First-principles data

formula  space group  case  experiment  functional  remark  result
FeBi2SnO6  R3  -  -  SevenNet-0 (machine-learned potential)  -  c$_{44}$ 29.96 GPa; isotropic Poisson ratio (VRH) 0.344; polycrystalline P-wave velocity 3.846 km/s; shear sound speed (polycrystalline) 1.877 km/s; Debye temperature from elastic constants 260.6 K
SiGe$_{3}$O$_{8}$  Pmm2, no. 25  -  -  RPBE  -  E − E(Immm ordering) 3.192 meV/atom
Pb$_{3}$SiGe$_{4}$  P3m1, no. 156  -  -  SevenNet-0 (machine-learned potential)  -  atomic volume 28.0 Å^3/atom
marcasite-type ruthenium diantimonide  Pnnm, no. 58  +1.5% equibiaxial strain in (100)  unstrained RuSb2 (Pnnm): volume = 21.05 Å³/atom (diffraction)  DFT-PBE  -  atomic volume 22.8 Å^3/atom
Mg3Zn5S8  Pm  -  -  DFT-PBE  -  avg. NN distance at the S site (4 neighbors) 2.402 Å
intermetallic Fe$_{2}$CoNi  P4/mmm, no. 123  -2.25% equibiaxial strain in (001)  -  DFT (LDA)  -  density of states N(E) averaged over approximately E$_{F}$ ± 0.2 eV 1.335 states/eV per atom; average Fermi velocity 2.177 10⁵ m/s; spin polarization P close to the Fermi level -75.70 %; largest single-site spin moment (m$_{max}$) 2.669 μ_B
zinc hafnium tin oxide Zn$_{2}$HfSnO$_{6}$  R3, no. 146  -1.5% strain applied along the [0001] axis  -  DFT-PBE  -  average Poisson strain 0.376 %
Ge$_{3}$Si$_{5}$  Amm2, no. 38  -  -  CHGNet 0.3.0 (machine-learned potential)  without LO-TO splitting  top zone-centre optical mode 341 1/cm
gallium aluminum antimonide GaAlSb$_{2}$  P3m1, no. 156  -  -  DFT-PBE  -  arithmetic mean of the Voigt and Reuss shear moduli 28.32 GPa; VRH-averaged elastic modulus E 70.73 GPa; c$_{11}$ 89.99 GPa; c$_{12}$ 29.96 GPa; c$_{13}$ 20.01 GPa; c$_{33}$ 102.2 GPa
rock-salt SrS  Fm-3m  -  band gap = 4.3 eV (face-centred cubic)  GW (G0W0@PBE)  -  computed band gap 3.96 eV
TiSi3O8  C2/m  +2.25% biaxial strain in the (010) plane  -  DFT (LDA)  doubtful  electron band mass 2.10 m₀
TaVO5  P21/m  -  -  vdW-DF-cx  -  computed minimum direct band gap 1.705 eV
SrFeNS$_{2}$  P4/mmm, no. 123  -  -  DFT-PBEsol  -  computed band gap 0.00 eV
zinc cadmium tin oxide ZnCdSn$_{2}$O$_{6}$  R3, no. 146  -  -  HSE06@PBE  -  computed minimum direct band gap 2.717 eV
wurtzite AlSb  P63mc  -  AlSb (F-43m): smallest direct gap = 2.22 eV (single crystal, 300 K, p-type, electroreflectance)  HSE06@PBE  -  computed minimum direct band gap 1.583 eV
PtAgCu2  P2/m  +2% biaxial strain in the (001) plane, other dimensions held  -  SevenNet-0 (machine-learned potential)  -  strain energy 11.93 meV/atom; avg. in-plane stress (+ = tension) 6.138 GPa
tin germanide SnGe  C2/m, no. 12  -  -  GFN1-xTB (tight binding)  -  atomic volume 19.8 Å^3/atom
GeSi$_{5}$N$_{8}$  I$\bar{4}$, no. 82  +1.5% equibiaxial strain in (100)  -  GFN1-xTB (tight binding)  -  atomic volume 10.8 Å^3/atom
W2MoS9  Cmmm  -  -  DFT (LDA)  -  density of states N(E) averaged over approximately E$_{F}$ ± 0.4 eV 0.655 states/eV per atom
Cu3Au-type NbIr$_{3}$  -  -  volume = 14.75 Å³/atom (diffraction)  DFT-PBE  -  atomic volume 15.0 Å^3/atom
zirconium tantalum molybdenum silicide ZrTaMo$_{2}$Si$_{4}$  Pmm2, no. 25  -  -  PET-OMat-S (machine-learned potential)  -  atomic volume 15.9 Å^3/atom
antimony sulfoiodide  Pnma, no. 62  -  -  DFT (LDA)  doubtful  harmonic average of the effective mass of holes over crystal directions 0.504 m₀
ScTiBiAlO$_{6}$  R3, no. 146  +0.8% equibiaxial strain in (0001)  -  DFT-PBEsol  -  relative change in the (0001) interplanar spacing -0.754 %
KFeCrF6  Imma  -  -  PBE+U  -  largest single-site spin moment (m$_{max}$) 3.780 μ_B
tantalum niobium antimonide TaNb$_{3}$Sb$_{4}$  Pmm2, no. 25  -  -  DFT-PBEsol  -  theoretical density 9.480 g/cm3; mean nearest-neighbour distance 2.775 Å; cell parameter a 3.700 Å; lattice parameter b 3.709 Å; c lattice constant 12.09 Å; avg. NN distance at the Sb site (6 neighbors) 2.784 Å
Sr2HfNbO6  P4/mmm  -  -  SevenNet-0 (machine-learned potential)  -  bulk modulus 161 GPa
nickel  -  -  saturation moment per atom = 0.6 μB (bulk)  DFT (LDA)  -  magnetic moment per atom 0.61 Bohr magnetons per atom
MnP-type nickel germanide  -  -  -  DFT (LDA)  -  density of states N(E) averaged over approximately E$_{F}$ ± 0.2 eV 0.266 states/eV per atom
Ti2O3  R-3m  at 1.5 GPa  Ti2O3 (R-3c) at ambient pressure: volume = 10.44 Å³/atom (diffraction)  PBE+U  doubtful: it relaxed to a cell whose proportions differ from the given one's by over 8%  atomic volume 21.1 Å^3/atom
Ca2CdH6  I4/mmm  -  -  DFT-PBEsol  without LO-TO splitting  top zone-centre optical mode 1376 1/cm
gallium aluminum nitride GaAlN$_{2}$  Pmc2$_{1}$, no. 26  -  -  DFT-r2SCAN  -  computed minimum direct band gap 3.544 eV
manganese phosphorus trisulfide  C2/m, no. 12  -  ordered moment = 4.43 μB (for Mn, by neutron diffraction)  rev-vdW-DF2  not the ground state  largest single-site spin moment (m$_{max}$) 4.228 μ_B